{"formula": "In7P5As2", "sg": "R3m", "case": "+1.5% biaxial strain in the (0001) plane", "xc": "SevenNet-0 (machine-learned potential)", "mean atomic volume [Å^3/atom]": 27.8}
{"formula": "AgNSe2", "sg": "Imm2", "xc": "PBE+D3(BJ)", "mean atomic volume [Å^3/atom]": 19.5}
{"formula": "Pb₂Se₂VO₈Cl", "sg": "P2₁", "xc": "DFT (r2SCAN)", "mean atomic volume [Å^3/atom]": 15.8, "experiment": "volume = 15.75 Å³/atom (293 K, diffraction)"}
{"formula": "Cu₃Ni", "sg": "C2/m", "case": "(001) plane strained biaxially by +2.25%", "xc": "DFT-PBEsol", "mean atomic volume [Å^3/atom]": 11.2}
{"formula": "OsPbAs₂", "sg": "R3m", "case": "at p = 4 GPa", "xc": "BLYP", "mean atomic volume [Å^3/atom]": 27.1}
{"formula": "TaNb2WO8", "sg": "P-1", "case": "-2% uniaxial strain along [010]", "xc": "DFT-PBEsol", "mean atomic volume [Å^3/atom]": 11.4}
{"formula": "NiLiO₆Cl", "sg": "P312", "case": "(112̄0) plane strained biaxially by +2%", "xc": "DFT-PBE", "mean atomic volume [Å^3/atom]": 10.3}
{"formula": "AlSb", "sg": "F4̄3m", "xc": "PET-MAD-S 1.6+D3(BJ) (machine-learned potential)", "mean atomic volume [Å^3/atom]": 29.1, "experiment": "volume = 28.86 Å³/atom (diffraction)"}
{"formula": "Sr2TiNbO6", "sg": "P4/mmm", "case": "+2.25% biaxial strain in the (001) plane", "xc": "MACE-MPA-0 (machine-learned potential)", "mean atomic volume [Å^3/atom]": 13.4}
{"formula": "Mo₃ReS₈", "sg": "Imm2", "xc": "DFT (LDA)", "mean atomic volume [Å^3/atom]": 16.7}
{"formula": "ordered Ge₀.₂₅Si₀.₇₅", "sg": "R3m", "xc": "DFT (LDA)", "mean atomic volume [Å^3/atom]": 20.1}
{"formula": "ordered Bi₂S₀.₅Se₀.₅Te₂", "sg": "C2/m", "xc": "GFN1-xTB (tight binding)", "mean atomic volume [Å^3/atom]": 27.8}